formula  space group  expt.  theory  result
monoclinic ordered Ta₀.₅Nb₀.₅ON  No. 4  -  DFT-r2SCAN  volume 11 Å³ per atom
orthorhombic MgNb₂O₆  No. 60  static permittivity 21 (ceramic, 298 K)  DFT-HSE06  static dielectric constant 22
Zr2Al3C4  P63/mmc  Zr2Al3C4 (P63mc): bulk modulus 195 GPa (ceramic)  DFT-r2SCAN  bulk modulus 201 GPa
C15 NbCo2  Fd-3m  Young's modulus 290 GPa (nanoindentation)  DFT-r2SCAN  shear modulus 87 GPa; Young's modulus 230 GPa